Computed values

We ran rev-vdW-DF2 on galena (PbS) (Fm-3m) and found that its cell volume per atom is 27.2 Å³ per atom. In the lab, PbS (Fm-3m) shows a volume of 25.98 Å³/atom (200 K, diffraction).
We ran HSE on ilmenite-type CuVO3 (R-3) and found that its cell volume per atom is 10.2 Å³ per atom.
When Ta2PdSb3 (P-4m2) is calculated with AM05, the cell volume per atom is 19.8 Å³ per atom.
When Zr3CN2 (P-3m1) is calculated with LDA, the cell volume per atom is 11.9 Å³ per atom.
We ran HSE06+D3(BJ) on AsS2 (C2/m) and found that its cell volume per atom is 21.1 Å³ per atom.
We ran GGA-PBEsol on TiFeNiAl (F-43m) and found that its cell volume per atom is 12.1 Å³ per atom.
When LaScPd2 (P4/mmm) is calculated with MACE-MPA-0 (machine-learned potential), the cell volume per atom is 21.2 Å³ per atom.
We ran optB88-vdW on PNO2F6 (C2/m) and found that its cell volume per atom is 10.7 Å³ per atom.